First-principles data

Pb2TeO5 [C2/c, no. 15] / r²SCAN / magnetization M: 0.00 μB per atom
potassium palladium arsenide K2PdAs2 [Cmcm, no. 63] / r²SCAN / shear modulus of elasticity: 13 GPa / Young's modulus: 32 GPa
hafnon (hafnium silicate) / r²SCAN / static dielectric constant ε0: 11.6; vs measured: static permittivity = 9.71 (powder, LCR meter at 1 MHz)
Y2Fe2Si2C [C2/m, no. 12] / r²SCAN / density ρ: 5.41 g/cm³ / energy above the lowest-energy combination of other phases: -42 meV per atom / energy of cohesion: 5.55 eV atom⁻¹ / Fermi-level density of states: 0.32 per eV per atom
MgSbF5 [C2/c, no. 15] / r²SCAN / atomic volume: 14.2 Å³/atom
GaSiO3 [P-31m, no. 162] / r2SCAN, at 300 K with vibrations / r2SCAN volume at room temperature including vibrational effects: 11.52 Å³/atom
BaSiN2 [Cmce, no. 64], temperature: 300, mass of: Ba, mass: 40.0 / Boltzmann equation in r2SCAN, with Ba's mass set to 40 / average lattice thermal conductivity at room temperature (BTE, r2SCAN) with the atomic mass of one element changed: 9.52 W/m·K / maximum directional κL at room temperature from the r2SCAN phonon Boltzmann transport equation with one element's mass modified: 12.09 W/m·K / lowest directional κL at room temperature (r2SCAN, phonon BTE, mass of one element altered): 5.52 W/m·K / κL,max/κL,min at room temperature (r²SCAN, BTE, mass of one element modified): 2.19 / orientationally averaged lattice thermal conductivity κl at room temperature with monoisotopic elements and mass substitution on one species (Peierls–Boltzmann equation, r2SCAN): 9.57 W/m·K / mean phonon Γ/ω at room temperature (r2SCAN BTE, atomic mass of one species altered): 1.14 %
lanthanum ruthenium aluminum boride LaRu2Al2B [P4/mmm, no. 123] / anisotropic Eliashberg theory in r2SCAN / superconducting transition temperature from anisotropic Eliashberg theory in r2SCAN, including any correction for spin-orbit coupling: 0.0 K
hafnium diarsenide [Pnma, no. 62] / r²SCAN / ω_log: 16.4 meV / r2SCAN product λ⟨ω²⟩ of EPC constant and mean square phonon frequency: 53 meV²
vanadium oxide V8O [P42/mnm, no. 136] / Meep, on r2SCAN+rVV10 / polarization extinction ratio (PER) of the wire grid at 193 nm: 11.7 dB / WGP transmission T (λ = 193 nm): 30 %
AlSiS [R-3m], temperature: 900, bands: hse06, carriers: electrons, doping: 19 / r2SCAN's bands fitted to HSE06's (with spin-orbit coupling) / HSE06+SOC band gap of the bands used: 1.47 eV
Li2PbGeS4 [I-42m, no. 121] / r2SCAN+rVV10 / maximum phonon frequency ω_max at the Gamma point (no NAC): 394 1/cm / position of the strongest IR band: 385 1/cm / IR intensity ratio I_max/ΣI: 51 % / integrated intensity of the strongest infrared band: 1966 km/mol per formula unit / ΣI_IR/V (all modes): 23.37 km/mol per Å³
γ-lithium metaborate / Boltzmann equation in r2SCAN / relative coherence contribution to the lattice thermal conductivity at room temperature (BTE, r2SCAN): 1.34 % / lattice thermal conductivity anisotropy ratio κ_max/κ_min at room temperature (BTE, r2SCAN): 1.09 / lowest directional κL at room temperature (r2SCAN, phonon BTE): 34.55 W/m·K / average relative linewidth ⟨Γ/ω⟩ at room temperature from the r2SCAN phonon Boltzmann equation: 0.78 % / Tr(κL)/3 (r2SCAN, T = 300 K): 35.58 W/m·K
magnesium nickel fluoride MgNiF6 [R-3, no. 148] / r2SCAN+U+rVV10 / formation energy per atom: -2.41 eV atom⁻¹
lead hydroxyiodide [Pnma, no. 62] / r2SCAN, averaged at 300 K, over all directions / ⟨mh*⟩: 1.33 m_e
intermetallic Li11TiBi5 [Cm, no. 8] / r²SCAN / hydrostatic piezoelectric coefficient dh: 4.0 pC/N / largest shear component of the piezoelectric tensor dij: 12.2 pC/N / max. thickness-shear k²: 1.3 %